DFT results

Experiment gives B2O3 (P3121) a volume of 9.05 Å³/atom (diffraction).
Task: estimate the r2SCAN+rVV10 result for α-boric oxide.
Answer: volume per atom 9 Å³ per atom

Task: estimate the r²SCAN result for the yttrium carbide Y9C [P6_3/mmc, no. 194].
Answer: volume per atom 31 Å³ per atom

When NaCl (Fm-3m) is measured, the volume is 22.43 Å³/atom (298 K, diffraction).
Task: estimate the r2SCAN+rVV10 result for table salt (NaCl).
Answer: volume per atom 22 Å³ per atom

Q: What does r²SCAN give for CuSi2 [P-3m1]?
A: The volume per atom is 16 Å³ per atom.

Q: What does r²SCAN give for LiMnAl2 [P4/mmm]?
A: The volume per atom is 15 Å³ per atom.

Q: What does r2SCAN+rVV10 give for the lithium magnesium aluminum telluride LiMg2AlTe4 [I-42m, no. 121]?
A: The volume per atom is 32 Å³ per atom.

Q: What does r²SCAN give for the scandium indium nitride ScIn2N3 [Pnma, no. 62] (spin-paired calculation)?
A: The volume per atom is 14 Å³ per atom.

Task: estimate the r²SCAN result for Mg3Ga2N4 [C2/m].
Answer: volume per atom 11 Å³ per atom